orthorhombic Ru<sub>3</sub>NiPt<sub>2</sub>Al<sub>6</sub> (010) (space group Cmmm), slab thickness = 12.8 Å by r²SCAN -> work function 4.87 eV
tetragonal Na<sub>4</sub>BaS<sub>2</sub>I<sub>2</sub> (space group P4/mmm) by GGA-PBEsol -> calculated widest gap near the Fermi level 1.884 eV, calculated gap between filled and empty levels 1.884 eV
orthorhombic Nb<sub>2</sub>CN (010) (space group Pmmn), slab thickness = 4.4 Å by GGA-PBEsol (remark: doubtful) -> density of states within about 0.2 eV of the Fermi level 0.680 states/eV per atom
orthorhombic ordered Ba<sub>0.5</sub>Sr<sub>0.5</sub>ZrO<sub>3</sub> (space group Pmn2<sub>1</sub>) by GGA-PBE -> mean electron effective mass 0.64 electron masses
rhombohedral InGaO<sub>3</sub> (0001) (space group R-3), slab thickness = 9.4 Å by SevenNet-0+D3(BJ) (machine-learned potential) -> surface energy 1.32 J/m²
Sn2Se3S, Al substituting for Sn (next to 6 Se) in a sheet, 1 in 12 by GGA-PBEsol -> largest spin moment on one atom 0.058 μB
monoclinic GeSi<sub>5</sub> (space group C2/m) by GGA-PBEsol (remark: doubtful: it includes the strain energy of another functional's geometry) -> formation energy 0.01 eV per atom
rhombohedral ordered Ge<sub>0.25</sub>Si<sub>0.75</sub> (space group R3m), neutral missing Si atom (next to 3 Ge and 1 Si), +1% equibiaxial strain in (0001) ∥ cubic {111}, supercell size: 52 atoms by HSE03 (remark: doubtful) -> net spin moment of the cell 2 μB
Si3CGe2 (space group Cm), neutral C vacancy, 30-atom cell, from the pure elements by PET-OMAD-S (machine-learned potential) -> formation energy 0.68 eV
rhombohedral ordered LaIn<sub>0.5</sub>Ga<sub>0.5</sub>O<sub>3</sub> (space group R-3) by GGA-PBEsol -> mean electron effective mass 0.52 electron masses
kotulskite (palladium monotelluride) (space group P6<sub>3</sub>/mmc), (11-20) facet, slab thickness = 10.5 Å by GGA-PBE -> density of states within about 0.2 eV of the Fermi level 0.570 states/eV per atom
monoclinic ZrTi<sub>2</sub>FeNi<sub>2</sub> (010) (space group P2<sub>1</sub>/m), slab thickness = 4.1 Å by GGA-PBE (remark: doubtful) -> density of states within about 0.2 eV of the Fermi level 1.073 states/eV per atom
AlGa5As2Sb4 (space group C222) by PET-OMat-S (machine-learned potential) -> shear modulus (Hill average) 31.13 GPa, Young's modulus (Hill average) 76.91 GPa, highest zone-centre vibration of the computed cell 314.8 cm⁻¹, energy of mixing from Ga3AsSb2 and Al3AsSb2 in the I-4m2 structure 8.240 meV/atom, Poisson's ratio (Hill average) 0.235, Vickers hardness (empirical estimate) 4.700 GPa
monoclinic PbSi<sub>5</sub>GeC<sub>5</sub> (space group Cm) by r²SCAN -> mean distance from Ge to its 4 nearest neighbours 2.241 Å, mean distance from C to its 4 nearest neighbours 2.014 Å
orthorhombic Mg<sub>6</sub>GaSb (space group Pmm2), Si-for-Sb substitution, 1/4 substitution by GGA-PBE (remark: doubtful: it includes the strain energy of another functional's geometry) -> substitution energy 0.64 eV
monoclinic SnGeSb<sub>2</sub>Te<sub>5</sub> (space group Cm) by GGA-PBE (remark: without LO-TO splitting) -> highest zone-center phonon frequency 154 cm⁻¹
monoclinic SnSe<sub>2</sub>O<sub>6</sub> (space group P2<sub>1</sub>/c) by GGA-PBEsol -> lattice constant a 4.809 Å, lattice constant b 8.595 Å, lattice constant c 7.015 Å, β of the conventional cell 110.9 ° [measured: a = 4.784, b = 8.529, c = 6.943 Å (single crystal, single-crystal X-ray diffraction, on the paper's own axes)]
α-PbO2-type GeO2 (space group Pbcn), (100) surface, 8.8 Å film by GGA-PBE -> electron affinity 6.66 eV
face-centered cubic rhodium (110), slab thickness = 5.3 Å by GGA-PBEsol -> surface energy 2.96 J/m²
trigonal SiSSe (space group P3m1), freestanding sheet, 2-layer stack by PBE+D3(BJ) (remark: doubtful) -> electron affinity 4.91 eV
cubic ordered Ga<sub>0.75</sub>Al<sub>0.25</sub>N (space group P-43m), neutral missing Ga atom, calculated in a cell of 32 atoms by HSE06@PBE -> calculated widest gap near the Fermi level 1.379 eV, calculated gap between filled and empty levels 0.907 eV, net spin moment of the cell 3 μB, largest spin moment on one atom 0.226 μB [measured: Ga0.75Al0.25N (alloy, P63mc): band gap 3.95 eV (film, 106 nm, 300 K, spectroscopic ellipsometry)]
rhombohedral germanium carbide (space group R-3m) by GGA-PBE -> lattice constant a 3.253 Å, lattice constant c 16.53 Å, density 5.567 g/cm³, mean distance to the nearest neighbour 1.791 Å, shortest distance between two atoms 1.567 Å
GeAsSe, In-for-Ge substitution (site 2 of 2) in a sheet, 1/8 substitution by HSE03 -> calculated widest gap near the Fermi level 2.179 eV, largest spin moment on one atom 0.142 μB
NaCl-type calcium selenide (001), slab thickness = 8.9 Å by HSE06@PBE -> calculated smallest direct gap 3.445 eV [measured: bulk CaSe (Fm-3m): smallest direct gap 4.9 eV]
LiZnPS4 (space group I-4), (100) surface, 14.3 Å film by HSE06@PBE -> electron affinity 3.29 eV
tetragonal LaIrIn<sub>5</sub> (space group P4/mmm), neutral antisite Ir on the In sublattice (12-fold site), 28-atom supercell, referenced to the pure elements by GGA-PBE -> formation energy 0.91 eV
trigonal BeZnSe<sub>2</sub> (space group P3m1) by GGA-PBE -> calculated smallest direct gap 2.117 eV
SnGeSeTe (space group R3m), (11-20) surface, 19.1 Å film by GGA-PBEsol (remark: doubtful: it includes the strain energy of another functional's geometry) -> surface energy 0.38 J/m²
trigonal Cu<sub>2</sub>Al<sub>3</sub> (space group P-3m1), Hg-for-Al substitution (11-fold site), +1.6% biaxial strain in the (0001) plane, 1/27 doping by GGA-PBE -> lattice constant a 4.209 Å, lattice constant c 5.020 Å, mean distance from the doped site to its 11 nearest neighbours 2.835 Å, change in volume per atom 0.360 %
TaZrN, (100) slab, thickness ≈ 8 Å by AM05 -> density of states within about 0.2 eV of the Fermi level 0.811 states/eV per atom
rock-salt scandium antimonide (001) (space group Fm-3m), slab thickness = 8.8 Å by GGA-PBE -> work function 4.13 eV
K3P (space group P63/mmc), neutral K vacancy (11-fold site), 24-atom cell by DFT-LDA -> mean outward shift of the defect site's first shell of neighbours -0.128 Å, largest shift of a host atom 0.431 Å